{"compound": "CoRu", "space_group": "#221", "method": "GGA-PBE", "volume [Å³/atom]": 12.6}
{"compound": "cubic CV", "method": "PET-MAD-S 1.6 (machine-learned potential)", "volume [Å³/atom]": 8.9, "experiment": "volume = 9.14 Å³/atom (diffraction)"}
{"compound": "Sn2STe", "space_group": "R-3m", "method": "GGA-PBEsol", "volume [Å³/atom]": 27.1}
{"compound": "BiAsSe2Te", "space_group": "R3m", "system": "on the lattice of BiSbSe2Te", "method": "PBE+D3(BJ)", "lowest optical phonon at the zone centre (negative if imaginary) [cm⁻¹]": 12.59}
{"compound": "NbTi3O8", "space_group": "Pmm2", "method": "MACE-MPA-0 (machine-learned potential)", "formation energy [eV/atom]": -3.05}
{"compound": "AlInO3", "space_group": "#194", "system": "-1% biaxial strain in the (10-10) plane", "method": "GGA-PBE", "remark": "doubtful", "hole mass (harmonic mean over directions) [m_e]": 1.474}
{"compound": "CNTiV", "space_group": "#123", "system": "+2% uniaxial strain along [001]", "method": "CHGNet 0.3.0 (machine-learned potential)", "volume [Å³/atom]": 9.5}
{"compound": "HfSSi", "space_group": "#129", "method": "PET-MAD-S 1.6 (machine-learned potential)", "lowest optical phonon at the zone centre (negative if imaginary) [cm⁻¹]": 102.5}